Formula	Space group	Functional	Volume [Å³/atom]	measured
Ga2BaB2O7	#155	HSE06	15.7	Ga2BaB2O7 (Cmcm): volume = 12.36 Å³/atom (diffraction)